B1 ScP: calculated and measured properties

Formation energy
- calculated, the RPA on formation and cohesion (on PBE's orbitals): -1.61 eV/atom
- calculated, MACE-MPA-0 (machine-learned potential): -1.504 eV/atom
- calculated, PET-OMAD-S (machine-learned potential): -1.553 eV/atom
- calculated, PBE: -1.523 eV/atom
- calculated, RPA@r²SCAN: -1.621 eV/atom
- calculated, the RPA on formation and cohesion (on r²SCAN's orbitals): -1.62 eV/atom
- calculated, r2SCAN: -1.693 eV/atom
- calculated, MS2: -1.628 eV/atom
- calculated, PBEsol: -1.564 eV/atom
- calculated, SOGGA: -1.519 eV/atom
- calculated, LDA: -1.604 eV/atom
- calculated, r²SCAN+rVV10: -1.709 eV/atom
- calculated, the RPA on formation and cohesion (on PBEsol's orbitals): -1.61 eV/atom
- calculated, HSE06: -1.711 eV/atom
- measured: -343 kJ/mol, or -1.78 eV/atom (formation enthalpy, 298 K, Knudsen effusion at 1767-2209 K)

Cohesive energy
- calculated, r2SCAN: 5.4 eV/atom
- calculated, the RPA on formation and cohesion (on r²SCAN's orbitals): 5.26 eV/atom
- calculated, PBE: 5.32 eV/atom
- calculated, the RPA on formation and cohesion (on PBE's orbitals): 5.13 eV/atom
- calculated, the RPA on formation and cohesion (on PBEsol's orbitals): 5.11 eV/atom
- calculated, r²SCAN+rVV10: 5.59 eV/atom
- measured: 1062 kJ/mol, or 5.503 eV per atom (heats of formation)

Band gap
- calculated, r²SCAN+D3(BJ)-ATM: 0.00 eV
- calculated, M06-SX: 0.00 eV
- calculated, rSCAN: 0.00 eV
- calculated, r2SCAN: 0.00 eV
- calculated, HSE06: 0.00 eV
- calculated, vdW-DF-C09: 0.00 eV
- calculated, PBEsol: 0.00 eV
- calculated, LAK: 0.00 eV
- calculated, MS-B86bl: 0.00 eV
- calculated, TASK: 0.00 eV
- calculated, mTASK: 0.00 eV
- calculated, LDA: 0.00 eV
- calculated, PBE: 0.00 eV
- calculated, WC+SOC: 0.00 eV
- measured: 1.1 eV

Density
- calculated, r²SCAN+rVV10: 3.38 g/cm³
- calculated, r2SCAN: 3.35 g/cm³
- calculated, PBE: 3.36 g/cm³
- calculated, PBEsol: 3.485 g/cm³
- measured: 3.28 g/cm³ (X-ray)
- measured: 3.364 g/cm³ (X-ray)
- measured: 3.365 g/cm³ (NaCl type, powder, x-ray density)

Lattice constant a
- calculated, r2SCAN: 5.324 Å
- calculated, PBE: 5.315 Å
- calculated, PBEsol: 5.25 Å
- measured: 5.312 Å (NaCl type)

Volume
- calculated, MS2: 18.81 Å³/atom
- calculated, PBEsol: 18.1 Å³/atom
- calculated, MS-B86bl: 19.12 Å³/atom
- calculated, LDA: 17.63 Å³/atom
- calculated, BLYP: 19.63 Å³/atom
- calculated, r²SCAN+D3(BJ)-ATM: 18.57 Å³/atom
- calculated, r²SCAN+SOC: 18.8 Å³/atom
- calculated, PBE: 18.76 Å³/atom
- calculated, rev-vdW-DF2: 18.5 Å³/atom
- calculated, LAK: 19.27 Å³/atom
- calculated, r2SCAN: 18.8 Å³/atom
- calculated, MACE-MPA-0 (machine-learned potential): 18.74 Å³/atom
- calculated, HSE06: 18.69 Å³/atom
- calculated, SevenNet-l3i5 (machine-learned potential): 18.78 Å³/atom
- measured: 18.74 Å³/atom (diffraction)